Q: What does r2SCAN+rVV10 give for Na2Sr(OH)2S·6H2O (#8)?
A: The heat of formation is -1.23 eV per atom.

Q: What does DFT-PBE give for FeRu2Si2 (#12)?
A: The magnetization M is 0.40 μB/atom.

Task: estimate the DFT-r2SCAN result for BaSbO2Cl (#63).
Answer: average volume per atom 21.1 Å³/atom
As measured, BaSbO2Cl (Cmcm) has a volume of 20.63 Å³/atom (diffraction).

Q: What does DFT-PBE give for K2SnAs2S6 (#147)?
A: The heat of formation is -0.61 eV per atom.

Q: What does r2SCAN+U give for Ba2LuWO6 (#139)?
A: The maximum local magnetic moment is 0.42 Bohr magnetons, the μ_0M_s is 0.00 T and the energetic preference for ferromagnetism over the lowest-lying alternative ordering is -27 meV per magnetic atom.

Q: What does DFT-PBE give for Nb2OsB2 (#128)?
A: The average volume per atom is 12.0 Å³/atom.

Task: estimate the DFT-r2SCAN result for V2N3 (#62).
Answer: magnetization M 0.14 μB/atom

Q: What does vdW-DF3-opt2 give for AgAuBr2Cl2 (#15)?
A: The density ρ is 5.78 g/cm³ and the energy relative to competing phases is -3 meV per atom.

Task: estimate the DFT-PBE result for NdCd2 (Fd-3m).
Answer: heat of formation -0.31 eV per atom

Task: estimate the r2SCAN+U result for SrNdFeO4 (I4mm) (remark: 4f moments left out).
Answer: maximum local magnetic moment 3.85 Bohr magnetons, μ_0M_s 0.00 T and energetic preference for ferromagnetism over the lowest-lying alternative ordering -237 meV per magnetic atom

Task: estimate the DFT-r2SCAN result for Ta3Be2 (P4/mbm).
Answer: magnetization M 0.00 μB/atom

Q: What does r2SCAN+U+rVV10 give for RbFeO2 (Pna21)?
A: The maximum local magnetic moment is 3.66 Bohr magnetons, the μ_0M_s is 0.00 T and the energetic preference for ferromagnetism over the lowest-lying alternative ordering is -334 meV per magnetic atom.
Measurements on RbFeO2 (Pbca) find an ordered moment of 3.925 μB (for Fe, neutron powder diffraction).

Task: estimate the r2SCAN+rVV10 result for Ir2NbSb (#225).
Answer: density ρ 14.74 g/cm³, energy relative to competing phases 722 meV per atom, cohesive energy 6.08 eV per atom and total DOS at the Fermi energy 1.22 per eV per atom

Q: What does DFT-r2SCAN give for BaAl2ThO6 (#123)?
A: The magnetization M is 0.00 μB/atom.

Task: estimate the DFT-PBE result for K2TeBr6 (potassium hexabromotellurate(IV)) (#14).
Answer: average volume per atom 37.5 Å³/atom
Experimentally, it has a volume of 33.61 Å³/atom (diffraction).

Task: estimate the DFT-r2SCAN result for Mn3IrN (#194).
Answer: heat of formation -0.33 eV per atom

Task: estimate the DFT-r2SCAN result for CsAgCl2 (Cmce).
Answer: average volume per atom 33.7 Å³/atom
In experiments on CsAgCl2 (Cmcm), the volume is 29.84 Å³/atom (diffraction).

Task: estimate the DFT-r2SCAN result for Ta5Ge3C (#193).
Answer: heat of formation -0.47 eV per atom

Task: estimate the rev-vdW-DF2 result for GeH3Cl (monochlorogermane) (#36).
Answer: density ρ 2.28 g/cm³ and energy relative to competing phases 84 meV per atom

Task: estimate the DFT-r2SCAN result for Mn5N2 (I4/mmm).
Answer: density ρ 6.27 g/cm³, cohesive energy 4.07 eV per atom and total DOS at the Fermi energy 0.346 per eV per atom
Experimentally, Mn5N2 (phase not stated) has a density of 6.21 g/cm³ (X-ray density).

Task: estimate the r2SCAN+D4 result for ZnCN2 (zinc carbodiimide) (#119).
Answer: lowest optical phonon frequency at Γ 175 1/cm and highest phonon frequency at Γ with the non-analytical term correction 2272 1/cm

Q: What does DFT-r2SCAN give for K2NiF4-type rubidium tetrafluorozincate (#139)?
A: The magnetization M is 0.00 μB/atom.

Task: estimate the r2SCAN+U result for perovskite lanthanum scandium oxide.
Answer: magnetization M 0.00 μB/atom

Task: estimate the DFT-HSE06 result for Ba2MnIF5 (Immm).
Answer: magnetization M 0.00 μB/atom

Task: estimate the r2SCAN+rVV10 result for La2SnSe4 (#122).
Answer: magnetization M 0.00 μB/atom

Q: What does DFT-PBE give for NaIr3O4 (#223)?
A: The magnetization M is 0.16 μB/atom.

Task: estimate the DFT-PBE result for EuNi5InAs2 (P4/mmm).
Answer: maximum local magnetic moment 6.69 Bohr magnetons, μ_0M_s 0.00 T, modulus of the electron spin polarization P(EF) 0.0 % and energetic preference for ferromagnetism over the lowest-lying alternative ordering -1 meV per magnetic atom

Q: What does r2SCAN+rVV10 give for MnTl2SnPo4 (#121)?
A: The average volume per atom is 33.8 Å³/atom.

Task: estimate the DFT-r2SCAN result for BaAuGa3 (#107).
Answer: average volume per atom 22.6 Å³/atom

Task: estimate the DFT-r2SCAN result for LaNiSi (#109).
Answer: magnetization M 0.00 μB/atom

Q: What does DFT-PBE give for LaGe2 (lanthanum digermanide) (#227)?
A: The heat of formation is -0.47 eV per atom.

Q: What does r2SCAN+rVV10 give for Sr2Cd2P2Te (#166)?
A: The density ρ is 5.15 g/cm³, the energy relative to competing phases is 22 meV per atom and the cohesive energy is 3.40 eV per atom.